First-principles data

Q: What does r2SCAN give for Ti4C3N (Pm-3m) (+3% uniaxial strain along [001])?
A: The softest optical mode frequency at q = 0 (negative if unstable) is 252.1 cm^-1.

Task: estimate the PET-OMat-S (machine-learned potential) result for InGa$_2$As$_2$Sb (Imm2) (biaxially strained by -2% in the (001) plane).
Answer: energy relative to the unstrained structure 5.358 meV per atom and mean biaxial stress (tension positive) -1.583 GPa

Q: What does GW (G₀W₀@PBE) give for indium monoiodide (Cmcm) (P = 3 GPa)?
A: The calculated minimum direct band gap is 1.438 eV.

Task: estimate the PBE result for RuNi (R-3m) (biaxially strained by +1.6% in the (0001) plane).
Answer: density of electronic states g(E) within roughly 0.2 eV on either side of the Fermi level 1.439 states/eV per atom, mean magnitude of the group velocity on the Fermi surface 3.541 10⁵ m/s, energy relative to the unstrained structure 9.986 meV per atom and mean biaxial stress (tension positive) 8.005 GPa

Task: estimate the PBEsol result for MgCaO$_2$ (R-3m) (+2% biaxial strain in (11-20), no Poisson relaxation).
Answer: nearest-neighbor distance averaged over all atoms 2.239 Å, d$_{min}$(O–first shell) 2.202 Å and longest O bond length in the first coordination shell 2.359 Å

Task: estimate the PET-MAD-S 1.6 (machine-learned potential) result for CuAlSSe (R3m).
Answer: mean atomic volume 20.1 Å^3/atom

Q: What does AM05 give for PtCoGeSi (Pmc2$_1$) (-3% strain applied along the [100] axis)?
A: The density of electronic states g(E) within roughly 0.2 eV on either side of the Fermi level is 0.304 states/eV per atom.

Q: What does r2SCAN give for caesium tetrabromozincate (Pnma) (+0.5% strain applied along the [010] axis)?
A: The directionally averaged hole effective mass (harmonic mean) is 1.130 m_e.

Q: What does r2SCAN give for InBPAs (Pmm2) (remark: doubtful)?
A: The density of electronic states g(E) within roughly 0.2 eV on either side of the Fermi level is 0.020 states/eV per atom.

Task: estimate the PBE+D3(BJ) result for 1T-titanium(IV) selenide (P = 1.5 GPa).
Answer: unit-cell edge length a 3.454 Å, lattice parameter c 5.766 Å, crystal density 5.736 g/cm³, nearest-neighbor distance averaged over all atoms 2.531 Å, d$_{min}$(Se–first shell) 2.531 Å and longest Se bond length in the first coordination shell 2.531 Å
When TiSe2 (CdI2 type, P-3m1) at ambient pressure is measured, a = 3.54 Å. When TiSe2 (hexagonal, P-3m1) at ambient pressure is measured, the density is 5.26 g/cm³.

Q: What does PBEsol give for a two-dimensional crystal of zirconium(II) chloride?
A: The electron affinity χ is 3.93 eV.

Q: What does PBEsol give for pyrochlore ytterbium dititanate (biaxially strained by +4.5% in the (001) plane)?
A: The mean atomic volume is 11.9 Å^3/atom.
In experiments on unstrained Yb2Ti2O7 (Fd-3m), the volume is 11.68 Å³/atom (diffraction).

Q: What does rVV10 give for FeVS$_2$Se$_2$ (P-6m2)?
A: The density of electronic states g(E) within roughly 0.2 eV on either side of the Fermi level is 0.621 states/eV per atom, the near-E$_F$ spin polarization is -27.61 % and the largest atomic spin magnetic moment is 1.708 Bohr magnetons.

Q: What does GFN1-xTB (tight binding) give for elemental ruthenium (biaxially strained by +0.75% in the (10-10) plane)?
A: The energy relative to the unstrained structure is 2.545 meV per atom and the mean biaxial stress (tension positive) is 3.537 GPa.

Q: What does MACE-MPA-0+D3(BJ) (machine-learned potential) give for Hg$_3$AsSe$_4$I (P6$_3$mc)?
A: The mean atomic volume is 29.3 Å^3/atom.

Task: estimate the PBE result for TaW (Cmmm) (-1.5% strain applied along the [001] axis).
Answer: density of electronic states g(E) within roughly 0.2 eV on either side of the Fermi level 0.735 states/eV per atom, mean magnitude of the group velocity on the Fermi surface 6.454 10⁵ m/s, energy relative to the unstrained structure 2.620 meV per atom and axial stress under uniaxial loading (tensile positive) -3.290 GPa

Task: estimate the LDA result for L12 CuPt$_3$ (shear strain of +3.6% between the [110] and [001] directions).
Answer: density of electronic states g(E) within roughly 0.2 eV on either side of the Fermi level 0.777 states/eV per atom, mean magnitude of the group velocity on the Fermi surface 4.145 10⁵ m/s and energy relative to the unstrained structure 7.005 meV per atom

Task: estimate the r2SCAN result for SnSi$_3$Ge$_4$ (P-4m2) (-1.6% strain applied along the [001] axis) (remark: without LO-TO splitting).
Answer: highest-frequency Γ mode without LO–TO splitting 399 cm^-1

Q: What does SevenNet-l3i5 (machine-learned potential) give for CrMnSb$_2$ (Pnnm)?
A: The isotropic shear modulus μ (Hill approximation) is 33.34 GPa, the isotropic Young's modulus in the Voigt–Reuss–Hill (VRH) scheme is 86.31 GPa, the isotropic Poisson ratio (VRH) is 0.294, the polycrystalline P-wave velocity is 3.968 km s⁻¹, the aggregate shear-wave velocity V$_S$ is 2.143 km s⁻¹ and the Debye temperature from elastic constants is 262.2 K.

Q: What does PBEsol give for Pb$_4$C$_3$Ge (P-4m2)?
A: The ΔH$_f$ is 1.25 eV per atom.

Task: estimate the BLYP result for PdCo$_2$RuGe$_2$ (P-6m2).
Answer: density of electronic states g(E) within roughly 0.2 eV on either side of the Fermi level 1.225 states/eV per atom, near-E$_F$ spin polarization -44.55 % and largest atomic spin magnetic moment 0.978 Bohr magnetons

Q: What does LDA+U give for dilithium oxide (Pn-3m)?
A: The mean atomic volume is 11.3 Å^3/atom.
Experiment gives Li2O (Fm-3m) a volume of 8.26 Å³/atom (diffraction).

Task: estimate the PBEsol result for Pt$_6$GeSi$_2$ (P31m) (biaxially strained by +0.75% in the (0001) plane) (remark: doubtful: the cell's symmetry or starting geometry may have kept it from a lower structure).
Answer: lattice parameter c 3.456 Å, crystal density 16.32 g/cm³, nearest-neighbor distance averaged over all atoms 2.432 Å, d$_{min}$(Si–first shell) 2.364 Å, longest Si bond length in the first coordination shell 2.364 Å and out-of-plane strain normal to (0001) -1.040 %

Q: What does SevenNet-l3i5+D3(BJ) (machine-learned potential) give for ScCdInO$_4$ (R3m)?
A: The mean atomic volume is 14.0 Å^3/atom.